Calculated properties

r2SCAN+rVV10 predicts that Cs3Re3S4I4 in Fm-3m has a computed smallest direct band-gap energy Eg,dir of 2.73 eV and a computed band gap in the presence of spin-orbit coupling of 2.38 eV.

HSE06 gives calcium ruthenium oxide (CaRuO4) in Pbcn a computed smallest direct band-gap energy Eg,dir of 2.16 eV.

HSE06 gives Mg3WN4 in Pmn21 a computed smallest direct band-gap energy Eg,dir of 4.98 eV, a computed band gap in the presence of spin-orbit coupling of 4.81 eV and a computed minimum direct band gap with spin-orbit coupling of 4.91 eV.

HSE06 gives NbNiIn intermetallic in F-43m a computed smallest direct band-gap energy Eg,dir of 0.10 eV and a computed band gap in the presence of spin-orbit coupling of 0.00 eV.

HSE06 gives strontium europium protactinium oxide (Sr2EuPaO6) in C2/m a computed smallest direct band-gap energy Eg,dir of 3.49 eV.

HSE06 gives defect chalcopyrite cadmium gallium selenide in I-4 a computed smallest direct band-gap energy Eg,dir of 2.44 eV, a computed band gap in the presence of spin-orbit coupling of 2.29 eV and a computed minimum direct band gap with spin-orbit coupling of 2.29 eV. Experimentally, it has a smallest direct gap of 2.43 eV (optical absorption) and a band gap of 2.43 eV.

HSE06 predicts that Rb2PbP2S6 in R-3m has a computed smallest direct band-gap energy Eg,dir of 1.17 eV, a computed band gap in the presence of spin-orbit coupling of 0.85 eV and a computed minimum direct band gap with spin-orbit coupling of 0.85 eV.

r2SCAN+rVV10 predicts that C15H13Br2CoN5S in P-1 has a computed smallest direct band-gap energy Eg,dir of 1.62 eV.

HSE06 gives sodium vanadium oxide (Na2V3O7) in P-3 a computed smallest direct band-gap energy Eg,dir of 3.71 eV.

HSE06 predicts that monoclinic bismuth chromite has a computed smallest direct band-gap energy Eg,dir of 3.12 eV and a computed band gap in the presence of spin-orbit coupling of 2.63 eV. As measured, it has a band gap of 1.4 eV (monoclinic distorted perovskite, powder, soft X-ray emission and absorption).

HSE06 predicts that Ba3Co(CN)3 in P63/m has a computed smallest direct band-gap energy Eg,dir of 1.75 eV and a computed band gap in the presence of spin-orbit coupling of 1.18 eV.

HSE06 gives gadolinium vanadium oxide (Gd2V2O7) in P-1 a computed smallest direct band-gap energy Eg,dir of 2.71 eV.